First-principles data

PBE predicts that cubic lanthanum ferrite has a density of states N(E) averaged over approximately EF ± 0.2 eV of 0.467 states/eV per atom, a near-EF spin polarization of -54.74 % and a largest single-site spin moment (m_max) of 2.796 Bohr magnetons. In the lab, LaFeO3 (orthorhombic perovskite, Pnma) shows an ordered moment of 3.9 μB (for Fe).

WC gives ordered InAs0.2Sb0.8 in R3m, No. 160 (remark: doubtful) a density of states N(E) averaged over approximately EF ± 0.2 eV of 0.033 states/eV per atom.